{"formula": "Sc2RhPd", "sg": "Immm", "xc": "r2SCAN", "average DOS within approximately ±0.4 eV of the Fermi level [states/eV per atom]": 0.561, "Hill-averaged shear modulus GH [GPa]": 36.08, "Young's modulus (Voigt–Reuss–Hill average) [GPa]": 99.36, "Poisson's ratio (Hill)": 0.377, "longitudinal acoustic velocity (polycrystalline average) [km s⁻¹]": 5.029, "aggregate shear-wave velocity VS [km s⁻¹]": 2.235}
{"formula": "CaMgCu", "sg": "P21/c", "case": "(010) surface, 8.5 Å film", "xc": "r2SCAN", "work function [eV]": 3.2}
{"formula": "Ir5GaAl4", "sg": "P4/mmm", "case": "neutral Ir vacancy (site 1 of 3), 40-atom cell, from the pure elements", "xc": "r2SCAN+D3(BJ)-ATM", "formation enthalpy [eV]": 1.6}
{"formula": "Na2Li2PbSb2", "case": "(10-11) film, about 8 Å thick (on the ordered crystal's own axes), with In for the outermost Li", "xc": "HSEsol", "E_vac − E_VBM [eV]": 4.4}
{"formula": "FeHfBa2O6", "sg": "Fm-3m", "case": "neutral vacant Ba site (Vac_{Ba}), 30-atom simulation cell, with respect to the elemental phases", "xc": "PBEsol", "formation enthalpy [eV]": 7.0}
{"formula": "TiNa2O3", "case": "slab model of the (001) surface, approximately 8 Å thick, with Li on the outermost Na sites", "xc": "HSE06", "theoretical lowest direct bandgap [eV]": 5.311}
{"formula": "Hf4C2SiGe", "sg": "P-6m2", "case": "neutral Si vacancy, 32-atom cell, from the pure elements", "xc": "HSE06", "remark": "doubtful: it includes the strain energy of another functional's geometry", "formation enthalpy [eV]": 2.1}
{"formula": "TiW2", "sg": "I4/mmm", "case": "(001) surface, 9.5 Å film", "xc": "LDA", "remark": "doubtful: it includes the strain energy of another functional's geometry", "γ_surf [J m⁻²]": 4.6}
{"formula": "osmium monosilicide (OsSi)", "sg": "Pm-3m", "xc": "HSE06", "average DOS within approximately ±0.4 eV of the Fermi level [states/eV per atom]": 0.104}
{"formula": "Ga3IrCa", "sg": "I4mm", "xc": "HSE12", "average DOS within approximately ±0.4 eV of the Fermi level [states/eV per atom]": 0.372}
{"formula": "Pb2Mg2Se3Te", "sg": "P1", "case": "(010) facet, 4.2-Å-thick slab", "xc": "r2SCAN", "electron affinity [eV]": 2.9}
{"formula": "Hf5Co4Pd", "sg": "P4/mmm", "xc": "PET-OMat-S (machine-learned potential)", "remark": "without LO-TO splitting", "highest-frequency Γ mode without LO–TO splitting [cm-1]": 173}
{"formula": "ZnPd3Pt3", "sg": "P63/m", "xc": "HISS", "average DOS within approximately ±0.4 eV of the Fermi level [states/eV per atom]": 0.841}
{"formula": "Hg3SeTe2", "sg": "P3m1", "case": "neutral Hg antisite on the Se site (Hg_{Se}) (site 2 of 2), 36-atom simulation cell, with respect to the elemental phases", "xc": "HSE06", "remark": "doubtful: it includes the strain energy of another functional's geometry", "formation enthalpy [eV]": 1.8}
{"formula": "HfNAt", "sg": "Pmmn", "case": "nanosheet, 1 layer thick", "xc": "HSE06+D3", "electron affinity [eV]": 3.6}
{"formula": "Rh7V", "sg": "Fm-3m", "xc": "rVV10", "average DOS within approximately ±0.4 eV of the Fermi level [states/eV per atom]": 1.115}
{"formula": "Ta2Nb", "sg": "I4/mmm", "case": "(100) surface, 6.6 Å film", "xc": "r2SCAN+SOC", "remark": "doubtful: it includes the strain energy of another functional's geometry", "γ_surf [J m⁻²]": 2.8}
{"formula": "NiRb2As2", "sg": "Cmcm", "xc": "r2SCAN0", "theoretical width of the largest electronic gap close to EF [eV]": 2.501, "theoretical energy gap between occupied and unoccupied states [eV]": 2.501}
{"formula": "TiAl2", "sg": "Pmmn", "xc": "HSE06", "average DOS within approximately ±0.2 eV of the Fermi level [states/eV per atom]": 0.428}
{"formula": "beta-AuTi3", "case": "Na on the Au site (Na_{Au}), 1 out of 8", "xc": "PBEsol", "substitution energy E_sub [eV]": 4.9}
{"formula": "Hg2ZnSTe2", "sg": "I-4m2", "case": "(100) surface, 6.5 Å film", "xc": "HSE06", "electron affinity [eV]": 4.0}
{"formula": "rhombohedral boron nitride", "experimental value": "optical gap 5.95 eV (3-layer polytype, 8 K, micro-photoluminescence)", "xc": "r2SCAN", "theoretical width of the largest electronic gap close to EF [eV]": 4.650, "theoretical energy gap between occupied and unoccupied states [eV]": 4.650}
{"formula": "ZnCoMn2", "case": "slab model of the (110) surface, approximately 8 Å thick, with Ge on the outermost Zn sites", "xc": "HSE12s", "theoretical bandgap [eV]": 0.0}
{"formula": "Ta4W2Mo3", "sg": "P-3m1", "case": "Ti substituting for Mo (8-fold site), 1 in 12", "xc": "r2SCAN+SOC", "average DOS within approximately ±0.4 eV of the Fermi level [states/eV per atom]": 0.664}
{"formula": "Hf2As", "sg": "P-62m", "case": "(10-10) surface, 6.2 Å film", "xc": "PBEsol", "γ_surf [J m⁻²]": 1.7}
{"formula": "Sb2STe2", "sg": "Pm", "case": "nanosheet, 2-layer", "xc": "MS-B86bl", "remark": "doubtful", "electron affinity [eV]": 4.6}
{"formula": "Mo5Ti4", "sg": "I4/mmm", "xc": "PET-MAD-S 1.6 (machine-learned potential)", "heat of formation [eV atom⁻¹]": -0.1}
{"formula": "RuCuAl2", "sg": "Fm-3m", "case": "(110) surface, 10.5 Å film", "xc": "r2SCAN", "average nearest-neighbour interatomic distance [angstrom]": 2.525, "slab thickness between the outermost nuclei [angstrom]": 8.504, "shortest interatomic distance d_min [angstrom]": 2.480}
{"formula": "MnMo6Te6", "sg": "C2/m", "case": "neutral Te antisite on the Mo site (Te_{Mo}) (site 2 of 3), calculated in a cell of 26 atoms", "xc": "r2SCAN+rVV10", "remark": "not the ground state", "average DOS within approximately ±0.4 eV of the Fermi level [states/eV per atom]": 0.326, "spin polarization ratio near the Fermi energy [%]": 1.09, "total spin magnetic moment of the cell [μB]": 8.817, "largest local magnetic moment (spin contribution) [μB]": 4.449}
{"formula": "Au6PdMg", "sg": "Fmmm", "case": "(110) facet, 7.0-Å-thick slab", "xc": "PBEsol", "γ_surf [J m⁻²]": 1.1}
{"formula": "Fe4Si7Ge", "sg": "Imm2", "xc": "PBEsol", "bulk modulus B0 [GPa]": 148}
{"formula": "ordered Cd0.75Hg0.25Te", "sg": "I-42m", "case": "Bi on the Te site (Bi_{Te}), 1 out of 16", "experimental value": "Cd0.75Hg0.25Te (alloy, F-43m): optical gap 1.03 eV (film, electrodeposited, annealed at 300 C, optical absorption)", "xc": "HSE06", "remark": "doubtful", "theoretical width of the largest electronic gap close to EF [eV]": 0.472, "total spin magnetic moment of the cell [μB]": 1}